Computed values

crystal & space group & case & theory & result & measured \\
\hline
Ta-Nb-Mo-Al compound TaNbMo₂Al₁₂ & Pmmm & +1.5% (001) biaxial strain & DFT (r2SCAN) & lattice constant a 3.848 Å; lattice constant b 7.775 Å; lattice constant c 8.349 Å; density 5.249 g/cm³; mean distance to the nearest neighbour 2.723 Å; shortest distance from Mo to its first shell of neighbours 2.662 Å & - \\
Ni4GeSi3 & Amm2 & +1.5% biaxial strain in the (001) plane & DFT (r2SCAN) & lattice constant a 3.255 Å; lattice constant b 6.359 Å; lattice constant c 9.300 Å; density 6.756 g/cm³; mean distance to the nearest neighbour 2.309 Å; shortest distance from Ni to its first shell of neighbours 2.301 Å & - \\
GaVCGe & P3m1 & at 3 GPa & DFT (PBEsol) & lattice constant a 3.122 Å; lattice constant c 14.04 Å; density 5.754 g/cm³; mean distance to the nearest neighbour 2.084 Å; shortest distance from C to its first shell of neighbours 1.746 Å; longest distance from C to its first shell of neighbours 2.004 Å & - \\
strontium hafnium oxide (SrHfO₃) & P4/mbm & - & DFT (r2SCAN) & lattice constant a 5.739 Å; lattice constant c 4.137 Å; density 7.657 g/cm³; mean distance to the nearest neighbour 2.181 Å; shortest distance from Sr to its first shell of neighbours 2.637 Å; longest distance from Sr to its first shell of neighbours 2.869 Å & SrHfO3 (orthorhombic perovskite, Pnma): density = 7.6 g/cm³ \\
Ti3MoSi3Ge & Pmm2 & +1.6% biaxial strain in the (100) plane & DFT (r2SCAN) & lattice constant a 3.484 Å; lattice constant b 4.532 Å; lattice constant c 7.618 Å; density 5.472 g/cm³; mean distance to the nearest neighbour 2.567 Å; shortest distance from Mo to its first shell of neighbours 2.578 Å & - \\
Zn₄S₃Se & R3m & - & DFT (PBE) & lattice constant a 3.902 Å; lattice constant c 38.25 Å; density 4.313 g/cm³; mean distance to the nearest neighbour 2.370 Å & - \\
Li3Ho2GdPb3 & Imm2 & - & PBE+U & lattice constant a 4.801 Å; lattice constant b 21.80 Å; lattice constant c 8.331 Å & - \\
Ti-W-Al compound Ti₃W₂Al₁₁ & P4mm & uniaxial strain ∥ [110]: -1.6% & DFT (PBEsol) & lattice constant a 3.812 Å; lattice constant c 16.55 Å; density 5.581 g/cm³; mean distance to the nearest neighbour 2.674 Å; shortest distance from Al to its first shell of neighbours 2.673 Å; longest distance from Al to its first shell of neighbours 2.873 Å & - \\
LiPbTiH6 & F-43m & - & DFT (PBE) & lattice constant a 7.477 Å; density 4.260 g/cm³; mean distance to the nearest neighbour 1.933 Å; shortest distance from Li to its first shell of neighbours 1.903 Å; longest distance from Li to its first shell of neighbours 1.903 Å & - \\
tungsten arsenide (WAs₂) & C2/m & - & DFT (PBE) & lattice constant a 9.171 Å; lattice constant b 3.353 Å; lattice constant c 7.749 Å; density 10.65 g/cm³; mean distance to the nearest neighbour 2.569 Å; β of the conventional cell 119.2 ° & a = 9.079, b = 3.318, c = 7.692 Å (on the paper's own axes) \\
lithium tantalum niobium oxide (Li₂TaNbO₆) & R3 & - & DFT (PBE) & lattice constant a 5.187 Å; lattice constant c 13.96 Å; density 5.878 g/cm³; mean distance to the nearest neighbour 1.940 Å; shortest distance from Ta to its first shell of neighbours 1.913 Å; longest distance from Ta to its first shell of neighbours 2.112 Å & - \\
Lu-Ho-Co-Pb compound Lu₄Ho₈Co₃Pb₂ & I4/mmm & - & DFT (PBE) & lattice constant a 9.649 Å; lattice constant c 9.562 Å & - \\
MgGeO₂ & P4mm & pressure: 1.5 GPa & rev-vdW-DF2 & lattice constant a 3.755 Å; lattice constant c 4.081 Å; density 3.721 g/cm³; mean distance to the nearest neighbour 1.998 Å; shortest distance from Mg to its first shell of neighbours 1.968 Å; longest distance from Mg to its first shell of neighbours 1.968 Å & - \\
lanthanum rhodium silicide (LaRhSi₃) & I4mm & - & DFT (PBEsol) & lattice constant a 4.239 Å; lattice constant c 9.795 Å; density 6.152 g/cm³; mean distance to the nearest neighbour 2.519 Å; shortest distance from Rh to its first shell of neighbours 2.369 Å; longest distance from Rh to its first shell of neighbours 2.370 Å & a = 4.269, c = 9.829 Å (BaNiSn3 type, powder x-ray diffraction) \\
hafnium zirconium sulfide (Hf₃ZrS₈) & C2/m & uniaxial strain ∥ [001]: +3% & PBE+D3(BJ) & lattice constant a 23.80 Å; lattice constant b 3.591 Å; lattice constant c 6.433 Å; density 5.554 g/cm³; mean distance to the nearest neighbour 2.543 Å; shortest distance from Hf to its first shell of neighbours 2.537 Å & - \\
lithium niobium bismuth oxide (Li₂NbBiO₆) & R3 & uniaxial strain ∥ [0001]: -1% & DFT-LDA & lattice constant a 5.299 Å; lattice constant c 13.83 Å; density 6.099 g/cm³; mean distance to the nearest neighbour 1.998 Å; shortest distance from Li to its first shell of neighbours 2.072 Å; longest distance from Li to its first shell of neighbours 2.252 Å & - \\
HfZr2N3 & C2/m & - & DFT (PBEsol) & lattice constant a 16.69 Å; lattice constant b 3.204 Å; lattice constant c 5.545 Å; density 9.573 g/cm³; mean distance to the nearest neighbour 2.250 Å & - \\
barium manganese antimonide (BaMnSb₂) & I4/mmm & +3% (001) biaxial strain & DFT (PBEsol) & lattice constant a 4.509 Å; lattice constant c 23.31 Å; density 6.106 g/cm³; mean distance to the nearest neighbour 3.034 Å; shortest distance from Mn to its first shell of neighbours 2.704 Å; longest distance from Mn to its first shell of neighbours 2.704 Å & unstrained BaMnSb2 (D023, I4/mmm): a = 4.53, c = 24.34 Å \\
ZrHfS₃Se & P3m1 & +1.2% (0001) biaxial strain & PBE+D3(BJ) & lattice constant a 3.686 Å; lattice constant c 11.59 Å; density 5.415 g/cm³; mean distance to the nearest neighbour 2.576 Å; shortest distance from Se to its first shell of neighbours 2.692 Å; longest distance from Se to its first shell of neighbours 2.692 Å & - \\
Ge & P4₃2₁2 & - & DFT (PBEsol) & lattice constant a 5.919 Å; lattice constant c 6.995 Å; density 5.905 g/cm³; mean distance to the nearest neighbour 2.485 Å; shortest distance from Ge to another atom 2.485 Å & a = 5.93, c = 6.98 Å (γ-Ge, tetragonal, decompressed from β-Ge), density = 5880 kg/m³ (γ, tP12, metastable, decompressed from high pressure) \\
cesium potassium manganese fluoride (Cs₂KMn₃F₉) & R3m & - & PBE+U & lattice constant a 6.321 Å; lattice constant c 23.89 Å & - \\
GaSbSeTe₂ & Imm2 & - & DFT (PBEsol) & lattice constant a 4.132 Å; lattice constant b 5.990 Å; lattice constant c 21.43 Å; density 6.582 g/cm³; mean distance to the nearest neighbour 2.890 Å; shortest distance from Ga to its first shell of neighbours 2.804 Å & - \\
Sn₄S₅Se₃ & Cm & - & DFT (PBEsol) & lattice constant a 12.83 Å; lattice constant b 7.414 Å; lattice constant c 7.464 Å; density 4.973 g/cm³; mean distance to the nearest neighbour 2.605 Å; β of the conventional cell 124.9 ° & - \\
VRbI₂O₈ & P1̄ & - & PBE+U & lattice constant a 5.367 Å; lattice constant b 8.238 Å; lattice constant c 10.19 Å & - \\